Simulation summary

- Zr2Pt4Zn3 in C2/m, No. 12: r2SCAN ε_1 at 633 nm -0.22, dielectric loss factor ε″ at 633 nm wavelength 24
- Ta2PdPt in Cmmm, No. 65: r2SCAN 5d orbital population per Ta atom (occupied states) 4.0, occupied Ta 5d band center relative to the Fermi level -2.58 eV, 4d orbital population per Pd atom (occupied states) 9.1, occupied Pd 4d band center relative to the Fermi level -3.97 eV, 5d orbital population per Pt atom (occupied states) 8.8, occupied Pt 5d band center relative to the Fermi level -4.36 eV
- Ta2Nb5 in R-3m, No. 166: r2SCAN Nb–Nb nearest-neighbor distance 2.84 Å, minimum Ta–Nb interatomic distance 2.85 Å
- TaNb14In in P4/mmm, No. 123: r2SCAN average imaginary part of the interband relative permittivity (800–2500 nm) 58
- CaPd2O4 in I4_1/a, No. 88: r2SCAN average atomic basin volume of calcium from Bader analysis 11.3 Å³, average atomic basin volume of palladium from Bader analysis 13.2 Å³, average atomic basin volume of oxygen from Bader analysis 11.8 Å³
- Sc5Pd6Ga in Immm, No. 71: r2SCAN width of the hyperbolic frequency range 0.00 eV, average imaginary part of the interband relative permittivity (800–2500 nm) 34
- Ti4MoCo in Cmmm, No. 65: r2SCAN C11 223 GPa, C12 94.1 GPa, C13 112 GPa, C22 185 GPa, C23 91.4 GPa, C33 225 GPa
- Ce2SnS5 in Pbam, No. 55: r2SCAN cerium site moment 0.96 μ_B; vs measured: ordered moment 1.15 μB (for Ce, in the basal plane, 1.8 K, SQUID magnetometry)
- Sc2GeSb in Cmcm, No. 63: r2SCAN 3d orbital population per Sc atom (occupied states) 1.9, occupied Sc 3d band center relative to the Fermi level -2.00 eV, 4s orbital population per Ge atom (occupied states) 1.5, occupied Ge 4s band center relative to the Fermi level -8.78 eV, 4p orbital population per Ge atom (occupied states) 3.1, occupied Ge 4p band center relative to the Fermi level -2.88 eV
- thenardite-type Cd2SiO4: r2SCAN average partial charge on cadmium by Bader partitioning 1.36 e, average partial charge on silicon by Bader partitioning 3.30 e, average partial charge on oxygen by Bader partitioning -1.50 e
- Pd2GaTe3 in P-3m1, No. 164: r2SCAN+rVV10 average partial charge on palladium by Bader partitioning -0.29 e, average partial charge on gallium by Bader partitioning 0.48 e, average partial charge on tellurium by Bader partitioning 0.03 e
- Sc4RhAg2In in R-3m: r2SCAN C11 141 GPa, C12 82.7 GPa, C13 57.4 GPa, C33 177 GPa, C44 32.4 GPa, C14 -5.9 GPa